Computed values

BaAsO3 (Fm-3m) | vdW-DF2 | softest optical mode frequency at q = 0 (negative if unstable) -271.3 cm-1
AgSbAs2 (I-42d) | PBEsol | bulk elastic modulus 59 GPa
RuCu$_{8}$ (I4/mmm, No. 139) | GFN1-xTB (tight binding) | bulk elastic modulus 78 GPa
β-V$_{2}$O$_{5}$ | SCAN+rVV10 | calculated minimum direct band gap 2.045 eV [observed: V2O5 (Pmmn): smallest direct gap = 2.3 eV (powder, diffuse reflectance)]
Rh$_{2}$PtInB (P4/mmm, No. 123) | HSE06 (remark: doubtful: the average over energy may be far from the value at the Fermi level itself, and can even change the other way) | electronic density of states near the Fermi level (within about 0.2 eV) 0.096 states/eV per atom
MgCd$_{5}$ZnTe$_{7}$ (R3m, No. 160) | PBEsol | formation energy per atom -0.4 eV atom⁻¹
Hf$_{4}$SiC$_{2}$P (P$\bar{6}$m2, No. 187) | AM05 | formation energy per atom -1.0 eV atom⁻¹
TiGe (P$\bar{6}$m2, No. 187), at the lattice parameters of SnGe | r2SCAN | total magnetic moment per atom 0.2 Bohr magnetons per atom
TiPtGe (P-6m2) | r2SCAN | softest optical mode frequency at q = 0 (negative if unstable) 98.49 cm-1
hexagonal TiB$_{2}$ | LDA | electronic density of states near the Fermi level (within about 0.4 eV) 0.134 states/eV per atom
InBSb$_{2}$ (P$\bar{4}$m2, No. 115), +2% strain along the [100] axis, no transverse cell relaxation | r2SCAN | softest optical mode frequency at q = 0 (negative if unstable) 29.90 cm-1
Ti2S3 (C2/m) | PBEsol | average volume per atom 17 A^3/atom
La$_{2}$BiSb$_{2}$ (Immm, No. 71) | r2SCAN | electronic density of states near the Fermi level (within about 0.2 eV) 0.513 states/eV per atom | G$_{Hill}$ 27.02 GPa | Hill-averaged Young's modulus 69.85 GPa | polycrystalline Poisson's ratio ν (Hill average) 0.292 | longitudinal sound velocity v$_{l}$ (polycrystalline) 3.498 km s⁻¹ | transverse elastic wave velocity in the polycrystal 1.894 km s⁻¹
BaYNO (P4/mmm, No. 123) | MACE-MPA-0 (machine-learned potential) | softest optical mode frequency at q = 0 (negative if unstable) -286.0 cm-1
Al7N2P4As (R3m) | PBEsol | average volume per atom 18 A^3/atom
zinc blende GaN, (110)-plane biaxial strain: +1.2% | HSE06 | calculated minimum direct band gap 2.832 eV [observed: unstrained GaN (zincblende, F-43m): band gap = 3.23 eV (direct, modulated photoreflectance)]
Y$_{2}$AsN (P4/mmm, No. 123) | vdW-DF2 | average volume per atom 21 A^3/atom
Mg$_{2}$LaZn$_{2}$ (I4/mmm, No. 139), (110)-plane biaxial strain: -3% | TM (remark: doubtful) | E$_{strained}$ − E$_{unstrained}$ 14.68 meV atom⁻¹
Mn$_{2}$NiMoO$_{6}$ (R3, No. 146) | PBEsol (remark: doubtful) | spin polarization near the Fermi level 2.16 %
LiFeSn$_{2}$O$_{6}$ (R3, No. 146) | HSE06 (remark: not the ground state; doubtful: the result may have an error that comes from the set-up or the analysis) | average distance from the Sn site to its first coordination shell 2.050 angstrom
In$_{4}$BAs$_{2}$PSb$_{2}$ (Cm, No. 8), (001)-plane biaxial strain: -0.8% | HSE06 | average volume per atom 26 A^3/atom
Pb$_{3}$CdSTe$_{3}$ (Amm2, No. 38) | HSE06 | formation energy per atom -0.5 eV atom⁻¹
LiTiPtIn (F$\bar{4}$3m, No. 216) | PBEsol+DMFT | largest long-lived d-shell local moment in the paramagnetic state 0.030 μB | instantaneous d-shell moment (maximum over sites) 1.643 μB
ordered Ga$_{0.5}$Al$_{0.5}$Sb (P2/m, No. 10) | PET-OMAD-S (machine-learned potential) | elastic Debye temperature θ$_{D}$ 247.5 K
ScSnSbTe$_{4}$ (R3m, No. 160) | SCAN+rVV10 | average volume per atom 31 A^3/atom
inverse perovskite Ti$_{3}$InN | SG4 | calculated band gap E$_{g}$ 0.0 eV
ThNa2Br6 (P-31m) | DD-RSH-CAM | calculated band gap E$_{g}$ 7.0 eV
Si$_{2}$S$_{3}$O (C2, No. 5) | r2SCAN+D3(BJ)-ATM | average volume per atom 20 A^3/atom
GeSi2 (I41/amd), +2.4% biaxial strain in the (001) plane | PBEsol on HSE06 bands with spin–orbit coupling | electron mobility (directional average, 300 K) 1339 cm²/Vs | mean electron mobility in the plane of strain at 300 K 1941 cm²/Vs | out-of-plane component of the electron mobility μ$_{n}$ under in-plane strain (300 K) 136.5 cm²/Vs | hole mobility at 300 K averaged over x, y and z 9452 cm²/Vs | μ$_{p}$ (∥ strained plane, avg., 300 K) 8274 cm²/Vs | hole mobility μ$_{⊥}$ at 300 K (perpendicular to the strain plane) 11810 cm²/Vs
HfRu$_{2}$P$_{2}$ (I4/mmm, No. 139) | r2SCAN | average volume per atom 14 A^3/atom
SbInF$_{6}$ (R$\bar{3}$, No. 148) | PBEsol | softest optical mode frequency at q = 0 (negative if unstable) 65.72 cm-1 | ε$_{∞}$ (isotropic average) 2.810 | long-wavelength index of refraction (isotropic average) 1.676 | optical birefringence (extraordinary minus ordinary) 0.018
PdCu$_{4}$In (F$\bar{4}$3m, No. 216) | BEEF-vdW | formation energy per atom -0.1 eV atom⁻¹